At the PBE+D3(BJ) level, S3Se5Sn3Ti in P3m1, trigonal ((0001)-plane biaxial strain: -0.5%) (remark: doubtful: the gap is so narrow that the bands may be inverted) shows a hole mass (harmonic mean over directions) of 0.311 m_e. At the PBEsol level, NO3Sc3 in R-3m, rhombohedral (remark: doubtful) shows a hole mass (harmonic mean over directions) of 0.804 m_e. Experiment gives unstrained Cu2O (cuprite, Pn-3m) a hole mass of 0.58 m_e. At the r2SCAN level, cuprite (cuprous oxide) (+2.4% biaxial strain in (110), no Poisson relaxation) shows a hole mass (harmonic mean over directions) of 0.504 m_e, an energy relative to the unstrained cell of 10.87 meV/atom and a mean in-plane stress, positive in tension of 5.536 GPa. According to r²SCAN+D4, CuAu-ordered Ga0.5Al0.5As in P-4m2, tetragonal (ε_[100] = -1.5%, uniaxial) has a hole mass (harmonic mean over directions) of 0.201 m_e, an energy relative to the unstrained cell of 1.987 meV/atom and a uniaxial stress, positive in tension of -1.893 GPa. According to rev-vdW-DF2, Sr2BiTaO6 in Pmm2 (remark: doubtful) has a hole mass (harmonic mean over directions) of 1.166 m_e. According to r2SCAN, GeSi3O8 in Immm has a hole mass (harmonic mean over directions) of 1.317 m_e. At the PBEsol level, C3O8Sn in C2/m, monoclinic (remark: doubtful) shows a hole mass (harmonic mean over directions) of 0.636 m_e. According to revPBE, SrCaTiSnO6 in I-4 (remark: doubtful) has a hole mass (harmonic mean over directions) of 2.300 m_e. At the r2SCAN level, Al2GaIn2Sb5 in Cm, monoclinic shows a hole mass (harmonic mean over directions) of 0.115 m_e. According to PBEsol, a sheet of InGaS2 (remark: doubtful) has a hole mass (harmonic mean over directions) of 4.703 m_e. According to GLLB-SC, ordered Ga0.5Al0.5N in Cm, monoclinic has a hole mass (harmonic mean over directions) of 0.579 m_e. According to PBE, ordered Hf0.5Ti0.5O2 in C2/m, monoclinic (ε_[010] = -1.5%, uniaxial) (remark: doubtful) has a hole mass (harmonic mean over directions) of 2.931 m_e. According to PBE, BClN2Sr2 in R-3m, rhombohedral (remark: doubtful) has a hole mass (harmonic mean over directions) of 3.663 m_e. At the optB88-vdW level, Ag2NbO6Ta in R-3, rhombohedral shows a hole mass (harmonic mean over directions) of 1.839 m_e. At the PBE level, Pb3HfTi2O9 in Cmmm (remark: doubtful) shows a hole mass (harmonic mean over directions) of 0.461 m_e. According to LDA, vanadyl arsenate in P-1, triclinic ((001)-plane biaxial strain: +1%) (remark: doubtful) has a hole mass (harmonic mean over directions) of 6.121 m_e.